Relaxed structures from a DFT study of α-Ga2O3 (R-3c) with Nb on 3.12% of the Ga sites (1.3×10²¹ cm⁻³); periodic array of neutral dopants, at the undoped r2SCAN lattice

They can include metastable forms, forms that only their symmetry keeps from distorting, and reference structures, such as a clean host or a free molecule. Many lattices were held, and may come from another functional.

A doped cell (31 Ga, 1 Nb and 48 O atoms, net moment 1.9 μB), relaxed in r2SCAN on the undoped crystal's lattice:
80
Lattice="4.9855 8.6352 0 4.9855 -8.6352 0 -4.9855 -2.8784 -8.9624" pbc="T T T"
Ga 0.004 -8.636 -8.665
Ga -2.492 -4.32 -8.664
Ga 2.494 -4.317 -8.666
Ga 0.003 -0.003 -8.605
O 0.982 -10.081 -7.848
O 0.757 -7.066 -7.84
O -1.509 -5.757 -7.84
O 3.468 -5.751 -7.826
O 0.759 -4.45 -7.841
O -1.738 -2.76 -7.824
O 3.256 -2.748 -7.849
O 0.988 -1.44 -7.837
O -1.737 -0.135 -7.838
O 3.263 -0.129 -7.822
O 0.754 1.571 -7.84
O 0.753 4.19 -7.849
Ga 2.487 -7.2 -7.021
Ga 0.008 -2.885 -7.02
Ga 4.987 -2.88 -7.019
Ga 2.495 1.446 -7.021
Ga 0.002 -5.757 -6.425
Ga -2.489 -1.452 -6.429
Ga 2.505 -1.432 -6.428
Ga -0.01 2.883 -6.43
O 1.75 -8.519 -5.631
O 1.736 -5.884 -5.592
O -0.753 -4.192 -5.593
O 4.228 -4.183 -5.605
O 1.521 -2.863 -5.632
O -0.752 -1.566 -5.604
O 4.238 -1.57 -5.603
O 1.735 0.13 -5.604
O -0.978 1.435 -5.605
O 4.01 1.442 -5.591
O 1.721 2.745 -5.634
O 1.511 5.751 -5.603
Ga 2.495 -4.295 -4.788
Ga 0.001 0 -4.774
Ga 5.006 -0.012 -4.789
Ga 2.476 4.305 -4.791
Ga 2.533 -7.204 -4.206
Ga 4.988 -2.878 -4.185
Ga -0.011 -2.841 -4.205
Ga 2.469 1.411 -4.205
O 3.486 -8.648 -3.365
O 3.246 -5.625 -3.356
O 5.937 -4.308 -3.352
O 1.045 -4.208 -3.412
O 3.273 -2.988 -3.352
O 0.762 -1.293 -3.365
O 5.748 -1.338 -3.352
O 3.479 0.003 -3.354
O 5.804 1.202 -3.414
O 0.74 1.306 -3.366
O 3.121 3.013 -3.416
O 3.25 5.623 -3.357
Ga 4.984 -5.762 -2.538
Ga 2.491 -1.437 -2.538
Ga 7.485 -1.44 -2.539
Nb 4.99 2.876 -2.542
Ga 2.531 -4.292 -1.944
Ga 0.002 -0.001 -1.946
Ga 4.99 -0.047 -1.943
Ga 2.453 4.333 -1.948
O 4.236 -7.067 -1.119
O 4.245 -4.449 -1.109
O 1.734 -2.749 -1.119
O 6.718 -2.74 -1.11
O 3.999 -1.453 -1.109
O 1.736 -0.135 -1.119
O 6.726 -0.128 -1.119
O 4.229 1.513 -1.068
O 1.515 2.873 -1.119
O 6.552 2.905 -1.066
O 4.185 4.212 -1.073
O 4.004 7.198 -1.121
Ga 4.987 -2.88 -0.285
Ga 2.482 1.429 -0.286
Ga 7.495 1.432 -0.286
Ga 4.984 5.768 -0.287
